Simulation summary

TM gives the (010) surface of Ba2PdGa2 [C2/m] (8.6 Å film) (remark: doubtful: it includes the strain energy of another functional's geometry) a surface energy of 0.75 J/m2.
vdW-DF-cx gives a nanosheet of monoclinic Ga2InSe2Te [Cm] (1L) (remark: doubtful) an electron affinity of 3.85 eV.
B1WC predicts that orthorhombic Be3S2Te2Zn [Cmm2] has a calculated band gap of 2.18 eV.
DFT (PBEsol) gives the tetragonal HNSr (110) surface [I4mm] (10.6 Å thin film) a calculated smallest direct gap of 1.099 eV.
HSE12 gives the monoclinic Br4I2K2Ti (001) surface [C2/m] (12.5 Å thin film) (remark: doubtful: it includes the strain energy of another functional's geometry) a surface energy of 0.05 J/m2.
DFT (PBEsol) gives As_O (site 2 of 2) in tetragonal MgO6Ta2 [P42/mnm] (1 of 24 replaced) (remark: doubtful) a calculated widest gap near the Fermi level of 0.590 eV. In the lab, undoped MgO6Ta2 (P42/mnm) shows a band gap of 4.28 eV (absorption edge in optical transmission).
hybrid DFT (HSE06) predicts that S_Br (site 2 of 2) in orthorhombic AuBr4Fr5 [Fmmm] (1 of 12 replaced) has a net spin moment of the cell of 1 μB.
r2SCAN+D3(BJ) gives monoclinic NbSSe5Sn2 [Cm] a volume of 25.2 Å³/atom.
HISS predicts that P substituting for S (site 3 of 3) in TiSnS2Se2 [Cm] (1 in 12) has a density of states within about 0.4 eV of the Fermi level of 0.195 states/eV per atom.
HSE12s gives a (110) film of Ta4WRu (about 9 Å thick) a work function of 4.73 eV.
DFT (r2SCAN) predicts that orthorhombic CoNiRu2 [Pmmm] has a density of states within about 0.4 eV of the Fermi level of 1.165 states/eV per atom, a spin polarisation near the Fermi level of -4.78 % and a largest spin moment on one atom of 1.658 μB.
DFT (PBEsol) predicts that a (010) film of SrWO4 (about 12 Å thick (on the ordered crystal's own axes), with Se for the outermost O) has a mean distance to the nearest neighbour of 1.993 Å, a height between the outermost atoms of 12.34 Å and a distance from a replaced site to the nearest atom of the rest of the film of 2.307 Å.
MS0 gives trigonal ordered In2.5Al0.5N2As [P3m1] a density of states within about 0.4 eV of the Fermi level of 0.145 states/eV per atom.
MS-PBEl predicts that H_i⁰ in tetragonal CuHf4Pd [P4/mmm] (54-atom supercell, referenced to the pure elements) (remark: doubtful: it includes the strain energy of another functional's geometry) has a defect formation energy of -0.55 eV.
HSE06+D3(BJ) predicts that a nanosheet of rhombohedral InSnTe [R-3m] (2 layers thick) has an ionization energy of 5.07 eV.
DFT (PBEsol) gives Va_Y⁰ in cubic AgY [Pm-3m] (32-atom supercell) a density of states within about 0.4 eV of the Fermi level of 0.786 states/eV per atom.
r2SCAN+D3(BJ) predicts that a sheet of Hf3Se2 [I4/mmm] (2 layers) has a mean distance to the nearest neighbour of 2.742 Å, a height between the outermost atoms of 14.14 Å and a mean spacing of the layers of 8.403 Å.
hybrid DFT (HSE06) gives Va_Ga⁰ (site 4 of 7) in triclinic As3Ga7N2P2 [P1] (28-atom supercell) a calculated widest gap near the Fermi level of 0.627 eV and a calculated gap between filled and empty levels of 0.000 eV.
DFT (PBEsol) predicts that the (100) surface of Au8In [C2/m] (12.9 Å film) has a surface energy of 1.11 J/m2.
hybrid DFT (HSE06) gives monoclinic AgAu3Ca2S8Si2 [P2] a median energy of the optical transitions of 6.633 eV.
DFT (r2SCAN) predicts that rhombohedral CaSb2Ti [R-3m] has a lattice constant a of 4.095 Å and a lattice constant c of 21.75 Å.
DFT (r2SCAN) predicts that tetragonal AuCs2CuI6 [I4/mmm] has an energy of formation of -0.99 eV/atom.
MS1 gives Ta substituting for Nb (16-fold site) in Nb [P63/mmc] (1 in 36) a density of states within about 0.4 eV of the Fermi level of 0.832 states/eV per atom.
DFT (r2SCAN) predicts that a (110) thin film of ordered Mg0.5Zn0.5Te (with a thickness of about 11 Å) has a calculated band gap of 2.54 eV.